Calculated properties

SnGeSb$_4$Te$_8$ [C2/m, no. 12] by rev-vdW-DF2 (remark: doubtful: the gap is so narrow that the bands may be crossed or inverted) -> calculated energy gap 0.12 eV
Sn$_7$Si [P$\bar{4}$3m, no. 215] by PET-OMAD-S (machine-learned potential) -> ΔE$_{mix}$ vs. Fd$\bar{3}$m Si and Fd$\bar{3}$m Sn 52.26 meV atom⁻¹
In$_2$PSb [P3m1, no. 156] by PBE -> B$_0$ 44 GPa
Hf2Ti3N5 [C2/m] by PBEsol -> DOS within ~0.4 eV of E$_F$ 0.393 states/eV per atom
HfTaSi [Fmmm], (110) surface, 6.7 Å film by PBE -> E$_{vac}$ − E$_F$ 3.67 eV
hcp La [P63/mmc], (0001) surface, 6.0 Å film by r2SCAN+D3(BJ) -> DOS within ~0.2 eV of E$_F$ 1.462 states/eV per atom
In$_3$GaSbP$_3$ [Amm2, no. 38] by PBEsol -> mean nearest-neighbour (NN) distance of phosphorus for a coordination number of 4 2.533 angstrom
NbW$_2$Si$_6$ [C2/m, no. 12] by LDA (remark: doubtful: it includes the strain energy of another functional's geometry) -> formation energy -0.47 eV/atom
Al$_2$InGaN$_2$As$_2$ [Cmm2, no. 35] by PBE -> average volume per atom 17.6 Å3/atom
ZrTiO$_4$ [I$\bar{4}$m2, no. 119] by MACE-MPA-0 (machine-learned potential) -> formation energy -3.33 eV/atom [measured: ZrTiO4 (orthorhombic alpha-PbO2 type, disordered, Pbcn): formation enthalpy = -2015 kJ/mol (powder, 298 K, oxide-melt solution calorimetry with tabulated oxide enthalpies)]
LaAlO$_3$ [I4/mcm, no. 140] by PBE -> formation energy -3.32 eV/atom [measured: LaAlO3 (perovskite, R-3c): formation enthalpy = -1801.6 kJ/mol (298 K)]
Ge$_{15}$Si [P3m1, no. 156] by PBEsol -> calculated occupied-unoccupied gap 0.000 eV